FeCoNi [Imm2] was studied in RPBE, where its total magnetic moment per atom equals 1.7 Bohr magnetons per atom. As measured, Fe0.3333Co0.3333Ni0.3333 (alloy, Fm-3m) has a saturation moment per atom of 1.7 μB (5 K, SQUID magnetometry).

Within DFT-PBEsol, the point defect Zn_{Cu} (next to 2 Al and 10 Cu) in Cu₅Al₃ [C2/m] (site fraction 1/15) is found to have an average DOS within approximately ±0.4 eV of the Fermi level of 0.290 states/eV per atom.

The (11-20) surface of MgZnO2 [P3m1] (9.9 Å film) was studied in rigid-ion Morse (force field), where its specific surface energy equals 1.3 J/m^2.

Within DFT-PBE, the (100) surface of La4N2S3 [Pnnm] (10.2 Å film) is found to have a specific surface energy of 0.9 J/m^2.

Within DFT-PBE, the point defect Vac_{Fe}⁰ (next to 4 Ni and 8 Pt) in Fe₂Pt₃Ni₃ [P4̄m2] (supercell size: 32 atoms) is found to have an average DOS within approximately ±0.4 eV of the Fermi level of 0.916 states/eV per atom, a spin polarization near the Fermi level of -39.90 %, a net spin magnetisation per cell of 35.06 μ_B and a max. atomic spin moment ms of 3.159 μ_B.

A sheet of W2NbS4Se2 [Cm] (2 layers) was studied in r2SCAN+D3(BJ)+SOC (remark: doubtful), where its DOS at EF equals 0.377 states/eV per atom.

A thin (101̄0)-oriented layer of VP (with a thickness of about 8 Å) was studied in DFT-PBEsol, where its average DOS within approximately ±0.2 eV of the Fermi level equals 0.907 states/eV per atom.

Within DFT-PBEsol, the (111) surface of bcc In (6.6 Å thick film) (remark: doubtful) is found to have an average DOS within approximately ±0.2 eV of the Fermi level of 0.557 states/eV per atom.

InBP₂ [P3m1] was studied in MACE-MPA-0 (machine-learned potential), where its bulk elastic modulus equals 70 GPa.

The point defect P_{O} in rock-salt CdO (site fraction 1/16) was studied in DFT (LDA) (remark: doubtful: it includes the strain energy of another functional's geometry), where its substitution energy E_sub equals 4.3 eV.

Si2N2O [Cmc21] was studied in SCAN, where its computed largest energy gap near the Fermi level equals 5.372 eV and its computed energy separation between the highest filled and lowest empty states equals 5.372 eV.

Within PET-MAD-S 1.6+D3(BJ) (machine-learned potential), a sheet of Li2Mo6P3Cl3 [Pm] (1 layer) is found to have a formation enthalpy of -0.5 eV per atom.